Simulation summary

Compound, Space group, Case, expt., Theory, Remark, Result
rutile-type O2Si, -, +1.5% uniaxial strain along [100], "unstrained O2Si (stishovite, P42/mnm): a = 4.18, c = 2.67 Å (298 K), density = 4.28 g/cm³ (calculated from X-ray cell)", PBEsol, -, unit-cell parameter c 2.677 Å; D_calc 4.199 g/cm3; mean nearest-neighbour distance 1.767 Å; minimum distance from O to its nearest neighbors 1.767 Å; maximum distance from O to its first-shell neighbors 1.826 Å; mean lateral strain ε_lat -0.412 %
monoclinic HfO8SiTi2, "Pm, No. 6", -, -, rSCAN, -, m_h* (harmonic average over directions) 1.875 mₑ
cubic MgO, "Fm-3m, No. 225", +1.5% uniaxial strain along [110], "unstrained MgO (rocksalt, Fm-3m): highest zone-centre phonon = 401 cm⁻¹ (powder, IR absorption)", PBE, without LO-TO splitting, top zone-centre optical mode 390 1/cm
B2 RhAl, Pm-3m, -, -, PET-MAD-S 1.6 (machine-learned potential), without LO-TO splitting, top zone-centre optical mode 284 1/cm
Ti2PdNiSi2, P21/m, -, -, WC, -, theoretical E_gap 0.0 eV
orthorhombic BaO6PbSn2, "Amm2, No. 38", +1% biaxial strain in the (001) plane, -, PBE, -, "energy difference ΔE with respect to the unstrained lattice 2.139 meV atom⁻¹; average in-plane normal stress (+ tensile, − compressive) 2.562 GPa"
CuAu-ordered InGaP2, P-4m2, -, -, PBE, -, enthalpy of formation -0.3 eV atom⁻¹
tetragonal CdMnSb2, "P4/nmm, No. 129", -, -, PET-OMat-S (machine-learned potential), -, mean atomic volume 23 A^3/atom
rhombohedral B4Nb2TaW, "R3m, No. 160", -, -, PET-OMAD-S (machine-learned potential), -, lowest optical-branch frequency at the BZ center (negative for an imaginary mode) 107.2 1/cm
monoclinic Al4Cu, "C2/m, No. 12", at 10 GPa, -, LDA, -, mean atomic volume 13 A^3/atom
monoclinic HfPtS4, "P2/m, No. 10", -1.2% biaxial strain in the (100) plane, -, rev-vdW-DF2, -, mean atomic volume 20 A^3/atom
orthorhombic Te2W, "Pmn21, No. 31", "-3.6% biaxial strain in the (001) plane, other dimensions held", "Te2W (6-layer polytype, Pmn21): band gap = 0.03 eV (film, doped, 2 layers, 10 K, ARPES)", MS2, -, theoretical E_gap 0.0 eV
Au8O3S, P-42m, +0.8% biaxial strain in the (001) plane, -, LDA, -, CBM effective mass 0.61 mₑ
R8 Ge, -, +1% biaxial strain in the (0001) plane, "unstrained Ge (diamond, Fd-3m): density = 5.35 g/cm³ (293 K)", PBE, -, a 10.12 Å; unit-cell parameter c 5.934 Å; D_calc 5.498 g/cm3; mean nearest-neighbour distance 2.520 Å; minimum distance from Ge to its nearest neighbors 2.511 Å; maximum distance from Ge to its first-shell neighbors 2.569 Å
beta-N4Si3, -, -2% uniaxial strain along [1-100], unstrained N4Si3 (P63/m): highest zone-centre phonon = 1047 cm⁻¹ (Raman), CHGNet 0.3.0 (machine-learned potential), without LO-TO splitting, top zone-centre optical mode 951 1/cm
cubic Laves phase Al2La, -, -, -, PBEsol, -, mean atomic volume 22 A^3/atom
tetragonal F8Ni2TlY, "I422, No. 97", -, -, PBE+U, -, a 5.951 Å; unit-cell parameter c 10.27 Å
monoclinic NbSi4TaZr2, "P2/m, No. 10", +2% biaxial strain in the (100) plane, -, PET-OMAD-S (machine-learned potential), -, mean atomic volume 18 A^3/atom
monoclinic GaInS6Sc2, "Cm, No. 8", -, -, PBE, -, m_h* (harmonic average over directions) 0.770 mₑ
rhombohedral O12Pb3Si3W, "R3, No. 146", -, -, CHGNet 0.3.0 (machine-learned potential), -, elastic constant C44 17.64 GPa; Hill-averaged Poisson ratio 0.415; longitudinal wave velocity of the polycrystalline aggregate 3.133 km s⁻¹; isotropic aggregate V_S 1.195 km s⁻¹; Θ_D (elastic) 156.5 K
orthorhombic CoFe, "Cmmm, No. 65", +0.5% uniaxial strain along [001], -, PBEsol, -, spin polarization P close to the Fermi level -64.06 %; stress along the uniaxial loading direction (positive for tension) 1.272 GPa
ScB5N6, P-62m, -, -, r2SCAN+D3(BJ), -, mean atomic volume 9 A^3/atom
tetragonal CdCu2Se4Sn, "I-42m, No. 121", on the lattice of Cu2ZnSnSe4, -, PBEsol, -, mean nearest-neighbour distance 2.404 Å; Cd-site bond length averaged over the 4 nearest neighbours 2.585 Å
InS, -, "ultrathin sheet, +1.6% uniaxial strain in its plane, at right angles to a shortest lattice vector", -, PBE, -, "energy difference ΔE with respect to the unstrained lattice 1.075 meV atom⁻¹; σ_2D (uniaxial, tensile positive) 0.848 N/m"